- MgAl2O4 spinel (space group Fd-3m), temperature: 300: Boltzmann equation in PET-MAD, on a structure that the potential relaxed and DFT didn't proportion of lattice thermal conductivity due to interband phonon tunnelling at 300 K (Boltzmann transport, machine-learned interatomic potential) 3.41 %, proportion of heat-carrying phonon scattering due to 4-phonon interactions at 300 K (Peierls-Boltzmann equation, machine-learning force field) 2.5 %, Λ at κ_cum/κL = 0.5 (MLP-based phonon BTE, 300 K) 70.1 nm, MLIP lattice thermal conductivity in the a direction at 300 K from the phonon BTE 33.59 W m-1 K-1, κ_lat along the b axis at 300 K from the phonon Boltzmann equation with a machine-learned potential 33.59 W m-1 K-1, MLIP-based BTE lattice thermal conductivity along c at 300 K 33.59 W m-1 K-1 [experiment: thermal conductivity = 0.15 W/(cm K) (spinel, single crystal, 298 K), thermal conductivity = 23 W/(m K) (single crystal, 303 K, digitized by NIST from a figure with several data sets)]
- Sc9Cd3O2 (space group No. 164): r2SCAN meta-GGA elastic shear modulus 52 GPa, elastic modulus (E) 129 GPa
- GdAu (space group No. 63), (1 1 0) surface plane: r2SCAN meta-GGA WF 3.8 eV
- Hf4N3 (space group No. 166): r2SCAN meta-GGA bulk modulus B 236 GPa
- Sr3Y2Ge3O12 (space group No. 230): r²SCAN with independent particles and HSE06's gap Abbe number 51.4, polarization-dependent absorption edge shift 0.00 eV, electronic contribution to the relative permittivity at the independent-particle level 3.18, photovoltaic efficiency limit for an absorber thickness of 500 nm 0.0 %, α(589 nm) 0.00 per μm
- CaLaFeTaO6 (space group No. 7): r2SCAN meta-GGA formation energy -3.0 eV/atom
- K2CrOF5 (space group Cmcm): r²SCAN+U (remark: the magnetic order is undecided) largest local moment 0.90 μ_B, volume magnetization μ0M 0.00 T, E(lowest non-FM order) − E(FM) 0.0 meV per magnetic atom
- LiSr2AlGe2 (space group No. 72): r²SCAN+rVV10 formation energy -0.6 eV/atom
- ScHf2N3 (space group No. 71): r²SCAN, for the best-conducting or the mean polarisation lowest plasmon energy (best-conducting or mean polarization) 2.85 eV
- zirconium silicon sulfide (space group No. 129), (0 0 1) surface plane: r2SCAN meta-GGA E_surf 0.4 J/m2
- silver plumbite (space group No. 15): r2SCAN meta-GGA bulk modulus B 48 GPa
- Y2HfO5 (space group No. 63): Boltzmann equation in the hybrid HSE06 relative coherence contribution to the lattice thermal conductivity at 300 K (BTE, HSE06) 3.00 %, ratio of κL along the most conductive direction to that along the least conductive at 300 K (Boltzmann transport, HSE06) 1.58, smallest eigenvalue of the HSE06 κl tensor at 300 K 8.10 W m-1 K-1, phonon ⟨Γ/ω⟩ at 300 K (HSE06, BTE) 1.60 %, orientationally averaged κph at T = 300 K from the BTE with HSE06 force constants 10.96 W m-1 K-1
- CrFe11Si4 (space group R-3m): r²SCAN, with independent particles optical constant k of the film at 193 nm 1.82, n (film, λ = 193 nm) 2.01
- KGe3As3 (space group No. 62), temperature: 30: r²SCAN+rVV10 highest principal lattice thermal conductivity (LTC) at 30 K from an r2SCAN phonon BTE calculation 92.89 W m-1 K-1, direction-averaged phonon thermal conductivity of the isotopically pure crystal at 30 K from the Boltzmann transport equation with r2SCAN 51.62 W m-1 K-1, τ_4ph⁻¹/τ_tot⁻¹ for heat-carrying modes (r2SCAN-BTE, T = 30 K) 0.4 %, thermal-conductivity-weighted median phonon mean free path at 30 K from r2SCAN BTE calculations 1248.1 nm, r2SCAN phonon thermal conductivity in the a direction at 30 K from Boltzmann transport theory 24.93 W m-1 K-1, lattice contribution to the thermal conductivity along b at 30 K (Boltzmann transport, r2SCAN meta-GGA) 92.89 W m-1 K-1
- Y2HfS5 (space group No. 62): r²SCAN+rVV10 highest principal lattice thermal conductivity (LTC) at 300 K from an r2SCAN phonon BTE calculation 4.27 W m-1 K-1, κL enhancement of the isotopically pure crystal over natural abundance at 300 K in r2SCAN with van der Waals interactions 0.91 %
- Mg3SeS2 (space group Cc): HSE06 hybrid DFT net spin moment 0.0 μ_B/atom
- Ca2CdN2 (space group No. 139): G0W0 with spin-orbit coupling theoretical E_gap 1.0 eV
- Ca3MgTe4 (space group R-3m): r2SCAN meta-GGA average volume per atom 31 A^3/atom
- Y6Te2S (space group No. 14): r2SCAN meta-GGA theoretical E_gap 0.0 eV
- β-La2WO6 (space group P212121): HSE06, of the electrons alone, at long wavelengths optical anisotropy Δn 0.008, index of refraction 2.091
- Zr3Al4C6 (space group No. 166): r2SCAN meta-GGA D_calc 4.76 g/cm^3, E_compound − E_competing phases 33 meV per atom, cohesive energy per atom 6.52 eV/atom, density of states at the Fermi energy 0.15 per eV per atom
- TaCo2Al5 (space group No. 139): r²SCAN, from the Fermi surface average unscreened plasma frequency 1.83 eV
- GdBiTe3 (space group No. 160): HSE06 hybrid DFT theoretical direct band gap 1.50 eV
- Zr3Nb2Ge3 (space group No. 193): G0W0@r²SCAN G0W0 electron lifetime at 2 eV 6.3 fs, electron inelastic mean free path λ at 2 eV in the G0W0 approximation 1.8 nm, electron inelastic mean free path λ at 5 eV in the G0W0 approximation 0.5 nm, inelastic lifetime τ of 2 eV holes in the G0W0 approximation 7.2 fs, hot-hole inelastic mean free path λh at 2 eV from one-shot GW 1.4 nm
- AsSe2 (space group No. 5): HSE06+D3 κL along a at 300 K (HSE06, BTE) 2.21 W m-1 K-1, phononic thermal conductivity κph parallel to the crystallographic b axis at 300 K from the BTE at the HSE06 level 2.22 W m-1 K-1, HSE06 lattice thermal conductivity κ_lat in the c direction at 300 K from the phonon Boltzmann equation 1.06 W m-1 K-1, Γ_4ph/Γ_total of heat-carrying modes (300 K, BTE, HSE06) 12.8 %, maximum directional lattice thermal conductivity κ_lat at T = 300 K (BTE with HSE06 force constants) 2.22 W m-1 K-1, cutoff MFP giving half of the total lattice thermal conductivity at 300 K by the BTE with the HSE06 hybrid functional 13.3 nm
- MgMnSe2 (space group No. 115): r2SCAN meta-GGA theoretical E_gap 2.9 eV
- La2Zn2O5 (space group Pnma): DD-RSH-CAM with spin-orbit coupling theoretical difference between the lowest direct and fundamental band gaps (E_dir − Eg) in DD-RSH-CAM 0.00 eV
- VNi5Cu2 (space group No. 139): r2SCAN meta-GGA bandwidth of hyperbolic dispersion 0.00 eV, CIE 1976 a,b chroma 3, lightness L* 86.7, a* (+ red, − green) -1, CIE b* 2, lowest principal plasma energy 2.90 eV
- Ti3CrAl2 (space group No. 164): r2SCAN meta-GGA elastic shear modulus 83 GPa, elastic modulus (E) 198 GPa
- Sc2Rh3In (space group No. 164), (10-14) surface plane: r2SCAN meta-GGA WF 4.1 eV
- SrNiSn (space group No. 14): r2SCAN meta-GGA rms Fermi velocity 3.80 10⁵ m/s
- half-Heusler niobium iron antimonide, (1 0 0) surface plane, spin-restricted: r2SCAN meta-GGA E_surf 2.4 J/m2